compound; space group; theory; remark; theoretical band gap [eV]; measured
BiRh; Pnma; DFT-HSE06; -; 0.00; BiRh (B8_1, P63/mmc): band gap 0 eV (a metal, no gap)
pyrochlore ytterbium titanate; -; DFT-HSE06; -; 4.15; -
Sc2HfZn; P4/mmm; DFT-r2SCAN; -; 0.00; -
rhombohedral barium titanium oxide; R3m; GW (G₀W₀@r2SCAN); -; 4.25; BaTiO3 (P4mm): band gap 3.23 eV
PrWN3; R3c; DFT-r2SCAN; 4f levels left out; 1.61; -
NpLa2Li3Se6; C2/m; DFT-HSE06; -; 1.80; -
Y2CuGe2; C2/m; DFT-r2SCAN; -; 0.00; -
MoTiTe3F; P3m1; DFT-HSE06; -; 0.83; -
CoMn2P3O12; P-1; DFT-HSE06; -; 2.11; -
Ce3B2N4; Immm; DFT-HSE06; -; 0.00; -
GdLi3At6; C2; DFT-HSE06; -; 3.29; -
CsICl6; C2/c; DFT-HSE06; -; 3.00; -
rhodium triphosphide; Im-3; DFT-HSE06; -; 0.00; -
Mg2RuO4; P4122; DFT-HSE06; -; 1.12; -
cubic CsSnCl3; Pm-3m; r2SCAN+rVV10; -; 0.81; band gap 2.83 eV (cubic perovskite, powder, 300 K, UV-visible diffuse reflectance)
AmNa3F8; I4/mmm; DFT-HSE06; -; 2.21; -